Formula, Space group, System, Method, Remark, Result, observed
Mg3ZnSe3Te, Cm, -, LAK, doubtful: it includes the strain energy of another functional's geometry, energy of mixing from Zn4Se3Te and Mg4Se3Te in the Cm structure 5.914 meV/atom, -
In3GaAl2N6, P3m1, "+2.4% biaxial strain in the (0001) plane, other dimensions held", PET-OMAD-S (machine-learned potential), -, "energy relative to the unstrained cell 15.88 meV/atom; mean in-plane stress, positive in tension 7.670 GPa", -
V2MoFe, F-43m, -, PBEsol+SOC, -, "density of states within about 0.2 eV of the Fermi level 0.964 states/eV per atom; largest spin moment on one atom 1.006 μB; largest orbital moment on one atom, in size 0.027 μB", -
Na3Ag3Sb2, R-3m, -, MS1, -, energy of formation -0.3 eV per atom, -
Mg3ZnO4, R-3m, "-1.5% uniaxial strain along [0001], other dimensions held", PBEsol, -, calculated smallest direct gap 3.455 eV, -
Ba2BiI, R-3m, -, SCAN0, -, calculated band gap 2.3 eV, -
TaPdTe3S, P3m1, -, HSE06+D3(BJ), -, energy of formation -0.3 eV per atom, -
TiPtAu2, P4/mmm, -, LAK, doubtful: it relaxed to a cell whose proportions differ from the given one's by over 8%, calculated band gap 0.0 eV, -
CaAl2SiGeO8, P3, -, PBEsol, -, transverse speed of sound in a polycrystal 3.654 km/s; elastic Debye temperature 514.3 K, -
TlCdSbCl6, P312, -, PBEsol, -, static permittivity 15, -
InO, I4/mmm, +2% biaxial strain in the (001) plane, LDA, -, "energy relative to the unstrained cell 7.638 meV/atom; mean in-plane stress, positive in tension 3.588 GPa", -
Zn2Cd2SSeTe2, Fmm2, -, HSE06, -, mean distance from Zn to its 4 nearest neighbours 2.560 Å, -
GaAlBSb3, Imm2, -, HSE06, without LO-TO splitting, top optical phonon 521 cm⁻¹, -
KHIBr, P63mc, -, HSE06, -, calculated band gap 5.1 eV, -
CsAuPbTe2, Cmme, on the lattice of CsAuCdTe2, sX-LDA, -, calculated band gap 0.4 eV, -
LaPdCuZn, R3m, -, r²SCAN, -, density of states within about 0.2 eV of the Fermi level 0.581 states/eV per atom; mean Fermi velocity 5.150 10⁵ m/s, -
Lu2S2Se, Immm, -, r²SCAN, -, volume 26 Å³ per atom, -
Zn7S5Te2, R3m, -, PET-MAD-S 1.6 (machine-learned potential), -, energy of formation -0.8 eV per atom, -
Cr2NiPtN, P4/mmm, -, r²SCAN, -, density 10.38 g/cm³; mean distance to the nearest neighbour 2.099 Å; mean distance from Ni to its 2 nearest neighbours 1.896 Å; mean distance from Cr to its 2 nearest neighbours 1.980 Å, -
Ni5InTe, P4/mmm, -, HSE06, -, calculated band gap 0.0 eV, -
NbNi5, F-43m, at 2 GPa, r²SCAN, -, lowest optical phonon at the zone centre (negative if imaginary) 104.1 cm⁻¹, -
chalcopyrite MgGeAs2, -, at 3 GPa, Hartree-Fock, -, volume 24 Å³ per atom, -
B2NP, P-4m2, +1% biaxial strain in the (001) plane, B3LYP, -, calculated band gap 2.2 eV, -
MgNi2In, P63/mmc, -, PBEsol, -, resistivity at 300 K 11 μΩ cm, -
Ta2N, P63/mmc, -, HSEsol, -, volume 13 Å³ per atom, -
Ta2Nb2Mn, Fmmm, -, PBEsol+DMFT, -, largest lasting moment of a d shell in the paramagnet 0.187 μB; largest instantaneous moment of a d shell 1.859 μB; mass enhancement of the quasiparticles 1.127, -
BaTeO3, P21/m, -, r²SCAN, -, density 5.559 g/cm³; mean distance to the nearest neighbour 2.047 Å; lattice constant b 5.937 Å; lattice constant c 7.095 Å; β of the conventional cell 106.2 °, "a = 4.633, b = 5.943, c = 7.104 Å (X-ray diffraction, on the paper's own axes)"
BaZnGaSn2, I-4m2, -, PBEsol, without LO-TO splitting, top optical phonon 172 cm⁻¹, -
MgZnRb2F6, Fm-3m, -, PET-MAD-S 1.6 (machine-learned potential), -, energy of formation -3.2 eV per atom, -
GaAlNP, R3m, -, r²SCAN, -, energy of formation -0.5 eV per atom, -
B3 ZnO, -, -1.6% uniaxial strain along [110], Tersoff (force field), -, "energy relative to the unstrained cell 1.670 meV/atom; uniaxial stress, positive in tension -3.038 GPa", -
Pt5Se6Te4, P3m1, -, r2SCAN+D3(BJ), -, lattice constant a 3.876 Å; lattice constant c 25.43 Å; density 9.836 g/cm³; mean distance to the nearest neighbour 2.586 Å; shortest distance from Pt to its first shell of neighbours 2.552 Å; longest distance from Pt to its first shell of neighbours 2.643 Å, -